Calculated properties

When TaBO4 (I41/amd) is measured, the volume is 8.82 Å³/atom (diffraction). TaBO4 (space group I41/amd) was studied in r2SCAN, at 300 K with vibrations, where its mean atomic volume at room temperature (r²SCAN, lattice vibrations included) equals 8.92 Å³ per atom.

Within DFT (r2SCAN), Dy$_{4}$MgSb$_{5}$ (space group I4/m) is found to have a V/N of 29.3 Å³ per atom.

Within DFT (r2SCAN), RuSiY (space group P4/nmm) is found to have a total magnetic moment per atom of 0.00 Bohr magnetons per atom.

L12 Mn3Ge (space group Pm-3m) was studied in DFT (r2SCAN), where its calculated density equals 7.14 g cm⁻³ and its total density of states (TDOS) at E$_{F}$ equals 0.54 per eV per atom.

Within DFT (r2SCAN), thiospinel FeLu$_{2}$S$_{4}$ is found to have a heat of formation of -1.77 eV atom⁻¹.

Li$_{2}$MoSn$_{6}$ (space group I4/m) was studied in DFT (r2SCAN), where its total magnetic moment per atom equals 0.00 Bohr magnetons per atom.

MnO$_{3}$Pt (space group R$\bar{3}$) was studied in DFT (r2SCAN), where its total magnetic moment per atom equals 0.00 Bohr magnetons per atom.

In the lab, Bi2ClO4Y (P4/mmm) shows a volume of 16.46 Å³/atom (diffraction). Bi$_{2}$ClO$_{4}$Y (space group P4/mmm) was studied in DFT-PBE, where its V/N equals 17.2 Å³ per atom.

In the lab, GeSe (Pnma) shows a cohesive energy of 642 kJ/mol (heats of formation). In the lab, GeSe (orthorhombic, Pnma) shows a density of 5.6 g/cm³ (298 K). Within r2SCAN+rVV10, rhombohedral GeSe is found to have a calculated density of 5.49 g cm⁻³, an E$_{compound}$ − E$_{competing}$ phases of 53 meV atom⁻¹ and a cohesive energy (E$_{coh}$) of 3.57 eV atom⁻¹.

Within hybrid DFT (HSE06), CsPaS$_{3}$ (space group Pm$\bar{3}$m) is found to have a calculated E$_{g}$ (direct) of 2.09 eV and a calculated electronic band gap E$_{g}$ with SOC included of 1.85 eV.

Within DFT (r2SCAN), Co$_{5}$Zn (space group P$\bar{3}$m1) is found to have a largest atomic magnetic moment of 2.14 μB, a μ_0M_s of 1.59 T, an unsigned degree of spin polarisation at E$_{F}$ of 73 % and an energy by which FM order is favored over the best competing order of 81 meV per magnetic atom.

In experiments on O2Si (P42/mnm), the optical gap is 8.75 eV (single crystal, 290 K, optical absorption threshold). Within DFT (r2SCAN), stishovite (O$_{2}$Si) (non-spin-polarized) is found to have a calculated E$_{g}$ (direct) of 6.51 eV.

Within r2SCAN+D4, CH3PCl3 (space group P1) is found to have a calculated density of 1.69 g cm⁻³.

Within DFT (r2SCAN), Li4Ba3N (space group P63/m) is found to have a calculated density of 2.65 g cm⁻³, a cohesive energy (E$_{coh}$) of 2.31 eV atom⁻¹ and a total density of states (TDOS) at E$_{F}$ of 0.638 per eV per atom.

Within DFT-PBE, As$_{4}$Cr$_{2}$LaSr (space group P2$_{1}$/m) is found to have a heat of formation of -0.70 eV atom⁻¹.

In the lab, KFe1.5Se2 (alloy, 122 structure, rhombic Fe-vacancy order) shows an ordered moment of 2.8 μB (for Fe, approximate; stripe order, phase in semiconducting K0.85Fe1.54Se2, neutron scattering). Within DFT (r2SCAN), Fe$_{3}$K$_{2}$Se$_{4}$ (space group Ibam) is found to have a largest atomic magnetic moment of 3.25 μB, a μ_0M_s of 0.00 T and an energy by which FM order is favored over the best competing order of -117 meV per magnetic atom.

When P4O10 (phase not stated) is measured, the formation enthalpy is -2940 kJ/mol (298 K). O$_{5}$P$_{2}$ (space group P2$_{1}$) was studied in r2SCAN+rVV10, where its heat of formation equals -2.10 eV atom⁻¹.

Experiment gives AlO4P (phase not stated) a density of 2.56 g/cm³ (specific gravity). Within DFT (r2SCAN), AlO$_{4}$P (space group P$\bar{4}$3n) is found to have a calculated density of 1.74 g cm⁻³, an E$_{compound}$ − E$_{competing}$ phases of 17 meV atom⁻¹ and a cohesive energy (E$_{coh}$) of 5.90 eV atom⁻¹.

Within r2SCAN+U, CrNbO$_{4}$ (space group Cmmm) is found to have a total magnetic moment per atom of 0.00 Bohr magnetons per atom.

Within r2SCAN+U, CeCr$_{3}$O$_{12}$Re$_{4}$ (space group Im$\bar{3}$) is found to have a heat of formation of -1.88 eV atom⁻¹.

Ag$_{2}$Ge$_{2}$Sm (space group I4/mmm) was studied in DFT-PBEsol, where its f → unoccupied band transition energy within Hubbard-I equals 6.1 eV.

Within r2SCAN+U, FeMnO$_{6}$SrY (space group Pc) is found to have a total magnetic moment per atom of 0.00 Bohr magnetons per atom.

AuSe$_{2}$Y (space group Pnnm) was studied in r2SCAN+rVV10, where its V/N equals 25.1 Å³ per atom.

Ba$_{2}$H$_{5}$Ir (space group Pmn2$_{1}$) was studied in DFT (r2SCAN), where its heat of formation equals -0.67 eV atom⁻¹.

Within DFT (r2SCAN), F$_{2}$HgRb (space group I4/mmm) is found to have a V/N of 19.8 Å³ per atom.

Within DFT-PBE, KO$_{3}$Pd$_{2}$ (space group R$\bar{3}$m) is found to have a heat of formation of -0.80 eV atom⁻¹.

Within DFT (r2SCAN), CsF$_{4}$Ga (space group I4$_{1}$/a) is found to have a calculated density of 3.81 g cm⁻³ and a cohesive energy (E$_{coh}$) of 4.12 eV atom⁻¹.

PaMnSi2 (space group Cmcm) was studied in DFT (r2SCAN), where its heat of formation equals -0.53 eV atom⁻¹.

Ra2BiTaO6 (space group I4/mmm) was studied in hybrid DFT (HSE06), where its calculated energy gap equals 3.95 eV.

Li4Mn2(CN2)N2 (space group I4/mmm) was studied in DFT (r2SCAN), where its V/N equals 10.7 Å³ per atom.

Within DFT (r2SCAN), LiNiO$_{4}$Rb$_{2}$ (space group I$\bar{4}$) is found to have a heat of formation of -1.23 eV atom⁻¹.

Experimentally, IrLaSi3 (I4mm) has a volume of 18.04 Å³/atom (diffraction). Within DFT (r2SCAN), IrLaSi$_{3}$ (space group I4mm) is found to have a V/N of 18.1 Å³ per atom.